DFT results

BaCaRh4P4 (P4/mmm) | r²SCAN | ΔHf: -1.07 eV atom⁻¹
Co5Gd (P6/mmm, hexagonal) | r²SCAN | ΔHf: -0.06 eV atom⁻¹
scheelite-type barium tungsten oxide | PBE0 | ΔHf: -2.70 eV atom⁻¹; vs experiment: formation enthalpy -402 kcal/mol (298 K)
Fe3CoB4 (Pm) | GGA-PBE | ΔHf: -0.37 eV atom⁻¹
In5NaS4Se4 (F-43m, cubic) | r2SCAN+rVV10 | ΔHf: -0.74 eV atom⁻¹
Ag2BaSiTe4 (I222, orthorhombic) | r²SCAN | ΔHf: -0.64 eV atom⁻¹
Co3CrSb3Ta2 (Imm2, orthorhombic) | GGA-PBE | ΔHf: -0.19 eV atom⁻¹
PtTh (Pnma, orthorhombic) | r²SCAN | ΔHf: -1.29 eV atom⁻¹
O6SnTa2 (C2/c, monoclinic) | r²SCAN | ΔHf: -2.74 eV atom⁻¹
AuRb2Sb (Cmcm, orthorhombic) | GGA-PBE | ΔHf: -0.50 eV atom⁻¹
Ba5CdSn3 (P63/mcm) | r²SCAN | ΔHf: -0.61 eV atom⁻¹
CoFe2MnO6 (R3, rhombohedral) | r2SCAN+U | ΔHf: -1.66 eV atom⁻¹
BiCs3S3 (P2_13, cubic) | r2SCAN+rVV10 | ΔHf: -1.16 eV atom⁻¹
1T-chromium ditelluride | r²SCAN | ΔHf: -0.36 eV atom⁻¹
beta-trilithium phosphate (Pmn2_1, orthorhombic) | GGA-PBE | ΔHf: -2.40 eV atom⁻¹; vs experiment: formation enthalpy -2096 kJ/mol (powder, 298.15 K, evaluated thermochemical data)
As2Ba2Ca (P3m1, trigonal) | r2SCAN+rVV10 | ΔHf: -1.30 eV atom⁻¹